compound, space group, case, experimental value, theory, remark, result
zinc-blende cadmium selenide, F-43m, -, "zone-centre TO phonon = 169 cm⁻¹ (zincblende, 300 K)", PET-OMat-S+D3(BJ) (machine-learned potential), without LO-TO splitting, highest zone-center phonon 167 cm-1
ordered GaP₀.₂₅As₀.₇₅, I-42m, "-4.5% equibiaxial strain in (001), other strain components zero", "GaP0.25As0.75 (alloy, F-43m): electron mass = 0.15 m_e (5.7e+18 carriers per cm³, 300 K, n-type, reflectivity and Faraday rotation)", DFT-PBE, doubtful, electron effective mass 0.37 m_e
PbHgS2, P3m1, -, -, DFT-PBE, -, volume 31 Å³/atom
AlNb4VN6, P3m1, -, -, DFT-PBEsol, -, formation energy -1.2 eV/atom
CoFe, Cmm2, under biaxial strain of +3% in the (010) plane, unstrained CoFe (Pm-3m): volume = 11.66 Å³/atom (diffraction), DFT-PBEsol, -, volume 11 Å³/atom
CoFeNi₃Pt₃, Pmm2, -, -, DFT-PBE, -, calculated band gap 0.0 eV
CdO₇V₂Zn, Ima2, -, -, PBE+U, -, magnetic moment 0.0 μB/atom
Mo₂Nb₂SSe₇, P3m1, -0.8% [1-100] uniaxial strain, -, PBE+D3(BJ), -, volume 20 Å³/atom
NaO₆Pb₂Y, P4/mmm, at 4 gigapascals, -, optB88-vdW, -, volume 15 Å³/atom
B₂FeTb₂, Cmc2₁, -, -, DFT-PBE, -, volume 16 Å³/atom
BC₂Ga₂, I4/mmm, -, -, PET-MAD-S 1.6 (machine-learned potential), -, formation energy 0.6 eV/atom
β-quartz silicon dioxide, -, -, "SiO2 (amorphous, fused silica): band gap = 8.9 eV", B3LYP, -, calculated band gap 7.6 eV
GeInS₇Sb₃, P3m1, keeping the GeBiSb₃S₇ lattice, -, DFT (LDA), -, electron effective mass 0.23 m_e
CdZnAsI, R3m, -2% biaxial strain in the (0001) plane, -, DFT-PBEsol, -, lowest optical phonon at the zone centre (negative if imaginary) 36.89 cm⁻¹
FeMn₆O₁₂Sb, Cm, -, -, PBE+U, -, largest spin moment on one atom 4.300 μB
AlO₇ScSi₂, C2, under biaxial strain of -0.75% in the (100) plane, -, DFT-PBEsol, -, calculated band gap 4.5 eV